{"compound": "MgN2Si", "space_group": "P3m1", "method": "PBEsol", "calculated energy gap [eV]": 1.5, "expt.": "MgN2Si (wurtzite-type superstructure, orthorhombic, Pna21): band gap 5.6 eV (powder, X-ray absorption and emission spectroscopy)"}
{"compound": "HfO2", "space_group": "P42/nmc", "system": "at 12 GPa", "method": "PET-OMAD-S+D3(BJ) (machine-learned potential)", "V/N [Å3/atom]": 10, "expt.": "HfO2 (P21/c) at ambient pressure: volume 11.53 Å³/atom (diffraction)"}
{"compound": "HfO6SiZr", "space_group": "P3m1", "method": "SevenNet-0 (machine-learned potential)", "lowest zone-centre optic mode frequency (negative when imaginary) [cm-1]": -427.1}
{"compound": "CSW", "space_group": "C2/m", "system": "under 10 GPa pressure", "method": "LDA", "DOS near E_F (about ±0.2 eV) [states/eV per atom]": 0.383}
{"compound": "WMoN2", "space_group": "P3m1", "system": "+1% biaxial strain in the (0001) plane", "method": "PBEsol", "V/N [Å3/atom]": 10}
{"compound": "AlIn2P3", "space_group": "P3m1", "method": "PBE", "V/N [Å3/atom]": 24}
{"compound": "CaNi5", "space_group": "P6/mmm", "method": "r²SCAN+rVV10", "remark": "doubtful: it includes the strain energy of another functional's geometry", "ΔE_f [eV atom⁻¹]": -0.1}
{"compound": "Al4AsP3", "space_group": "Cm", "method": "GFN1-xTB (tight binding)", "remark": "without LO-TO splitting", "highest-frequency Γ mode without LO–TO splitting [cm-1]": 395}
{"compound": "HgZnSTe", "space_group": "P3m1", "method": "HSE06", "calculated energy gap [eV]": 0.6}
{"compound": "FeLa2O6Sc", "space_group": "R-3", "system": "under uniaxial strain of -1.5% in the [0001] direction", "method": "PBE", "remark": "doubtful: the run may have ended in a false, metastable or unconverged electronic or spin state", "magnetic moment per atom [Bohr magnetons per atom]": 0.1}
{"compound": "PtSe6SnV", "space_group": "P3m1", "system": "under biaxial strain of +2% in the (0001) plane", "method": "LDA", "magnetic moment per atom [Bohr magnetons per atom]": 0.1}
{"compound": "InSb3Se2Te4", "system": "atomically thin sheet, lattice parameters set to BiSb3Se2Te4 values", "method": "PBE", "average nearest-neighbor distance [angstrom]": 2.915, "distance between the outermost atomic planes [angstrom]": 6.965, "⟨d⟩ from the In site to its 6 NNs [angstrom]": 2.951}
{"compound": "CaFeMnP2", "space_group": "I-4m2", "system": "under biaxial strain of -1% in the (001) plane", "method": "WC", "DOS near E_F (about ±0.2 eV) [states/eV per atom]": 0.896, "energy difference ΔE with respect to the unstrained lattice [meV atom⁻¹]": 2.536, "mean in-plane stress σ_∥ (positive = tensile) [GPa]": -2.844}
{"compound": "IrO2", "space_group": "P42/mnm", "method": "PBE", "theoretical density [g/cm³]": 11.42, "average nearest-neighbor distance [angstrom]": 1.975, "unit-cell parameter a [angstrom]": 4.529, "unit-cell parameter c [angstrom]": 3.180, "⟨d⟩ from the Ir site to its 6 NNs [angstrom]": 1.997, "expt.": "density 11.7 g/cm³ (tetragonal, 298 K), a = 4.499, c = 3.153 Å (rutile, 300 K, synchrotron powder XRD)"}
{"compound": "Si2Ta2TiZr", "space_group": "Amm2", "system": "under 9 GPa pressure", "method": "r2SCAN", "unit-cell parameter a [angstrom]": 4.390, "lattice parameter b [angstrom]": 3.613, "unit-cell parameter c [angstrom]": 12.12, "theoretical density [g/cm³]": 9.624, "average nearest-neighbor distance [angstrom]": 2.573, "shortest Si–neighbor distance in the first coordination shell [angstrom]": 2.519}
{"compound": "InSe", "system": "atomically thin sheet", "method": "PBEsol", "calculated E_g^dir [eV]": 1.808}
{"compound": "B2 CoAl", "space_group": "Pm-3m", "method": "r2SCAN", "V/N [Å3/atom]": 11}
{"compound": "NaCl-type ClCu", "method": "PBEsol+D3(BJ)", "bulk modulus B_0 [GPa]": 82, "expt.": "ClCu (F-43m): bulk modulus 39.8 GPa (from measured elastic constants)"}
{"compound": "BaGe", "space_group": "Cmcm", "system": "-2% uniaxial strain along [001]", "method": "PBEsol", "Fermi-level density of states [states/eV per atom]": 0.391, "energy difference ΔE with respect to the unstrained lattice [meV atom⁻¹]": 2.458, "σ (uniaxial, tension positive) [GPa]": -1.177}
{"compound": "hexagonal Si2W", "space_group": "P6222", "method": "HSEsol", "calculated energy gap [eV]": 0.5, "expt.": "Si2W (hexagonal, P6222): band gap 0.4 eV (film, resistivity vs temperature)"}
{"compound": "AlGa5P6", "space_group": "Cm", "method": "PBEsol", "⟨d⟩ from the Al site to its 4 NNs [angstrom]": 2.362}
{"compound": "ZrTa4C5", "space_group": "C2/m", "system": "+2.4% biaxial strain in the (001) plane", "method": "PET-OMat-S (machine-learned potential)", "energy difference ΔE with respect to the unstrained lattice [meV atom⁻¹]": 24.00, "mean in-plane stress σ_∥ (positive = tensile) [GPa]": 13.41}
{"compound": "Ga2Al2As3Sb", "space_group": "Pm", "method": "GFN1-xTB (tight binding)", "V/N [Å3/atom]": 24}
{"compound": "BaCaHf2O6", "space_group": "P4/mmm", "method": "BLYP", "CBM effective mass [mₑ]": 0.51}